Computed values

ordered TiNCl0.5Br0.5 (space group Pmm2), S_{Br} defect, 1 in every 4 substituted; PBE+D3(BJ); theoretical widest band gap in the vicinity of the Fermi level: 0.685 eV; theoretical occupied-unoccupied gap: 0.000 eV
GaP (space group R-3m), Va_{Ga}^0 defect, calculated in a cell of 28 atoms; PBE; theoretical widest band gap in the vicinity of the Fermi level: 0.359 eV; theoretical occupied-unoccupied gap: 0.000 eV [experiment: GaP (phase not stated): band gap = 2.26 eV (indirect, p-type)]
ordered Ga0.5Al0.5As (space group Cm), H_{i}^0 defect, calculated in a cell of 32 atoms; PBE; theoretical widest band gap in the vicinity of the Fermi level: 0.877 eV; theoretical occupied-unoccupied gap: 0.000 eV
MgZn2O3 (space group P3m1), Va_{O}^0 defect (next to 4 Zn), biaxially strained by +0.75% in the (0001) plane ({111} in cubic notation), cell of 24 atoms; PBE0@PBE; theoretical widest band gap in the vicinity of the Fermi level: 3.287 eV; theoretical occupied-unoccupied gap: 3.287 eV [experiment: MgZn2O3 (alloy, P63mc): band gap = 3.99 eV (film, optical transmission)]
ordered Mg0.4Zn0.6O (space group R3m); HSE06@PBE; theoretical widest band gap in the vicinity of the Fermi level: 2.907 eV; theoretical occupied-unoccupied gap: 2.907 eV [experiment: Mg0.4Zn0.6O (alloy, wurtzite, P63mc): optical gap = 4.35 eV (film, 298 K, approximate, excitonic absorption edge, barrier layers, optical transmittance)]
Mg3InGaO6 (space group R3m); PBEsol; theoretical widest band gap in the vicinity of the Fermi level: 2.145 eV; theoretical occupied-unoccupied gap: 2.145 eV
rock-salt BaS (space group Fm-3m), As substituting for S, 1 in 16; PBEsol; theoretical widest band gap in the vicinity of the Fermi level: 1.228 eV; theoretical occupied-unoccupied gap: 0.000 eV [experiment: undoped BaS (rock salt, Fm-3m): band gap = 3.8 eV]
ordered W0.25Mo0.75S0.75Se1.25 (space group P3m1), Va_{S}^0 defect (site 3 of 3), calculated in a cell of 36 atoms; GFN1-xTB (tight binding); theoretical widest band gap in the vicinity of the Fermi level: 0.518 eV; theoretical occupied-unoccupied gap: 0.518 eV
InScAlN3 (space group P3m1), O_{N} defect (next to 3 In and 3 Sc), x_O = 8.33%; r2SCAN; theoretical widest band gap in the vicinity of the Fermi level: 2.219 eV; theoretical occupied-unoccupied gap: 0.000 eV
RbLuO2 (space group R-3m), Hf_{Lu} defect, x_Hf = 25%; r2SCAN; theoretical widest band gap in the vicinity of the Fermi level: 3.916 eV; theoretical occupied-unoccupied gap: 0.000 eV
LiMnNbO4 (space group P4322); PBE+U; theoretical widest band gap in the vicinity of the Fermi level: 2.779 eV; theoretical occupied-unoccupied gap: 2.779 eV
In4Ga3AlN8 (space group Cm), neutral Cu interstitial, 32-atom cell; PBEsol; theoretical widest band gap in the vicinity of the Fermi level: 0.649 eV; theoretical occupied-unoccupied gap: 0.000 eV
ordered LaGa0.5Al0.5O3 (space group R-3), Pb_{Ga} defect, 1 in every 4 substituted; PBE; theoretical widest band gap in the vicinity of the Fermi level: 2.076 eV; theoretical occupied-unoccupied gap: 0.224 eV
CdHgSSe (space group P3m1); HSE06; theoretical widest band gap in the vicinity of the Fermi level: 0.895 eV; theoretical occupied-unoccupied gap: 0.895 eV
GeBi2Te4, free-standing 2D crystal; HSE06@PBE; theoretical widest band gap in the vicinity of the Fermi level: 0.826 eV; theoretical occupied-unoccupied gap: 0.826 eV
In2Ga2Se3Te (space group P3m1), Cd substituting for Ga (next to 1 In and 3 Se), 1 in 8; PBE0; theoretical widest band gap in the vicinity of the Fermi level: 0.724 eV; theoretical occupied-unoccupied gap: 0.000 eV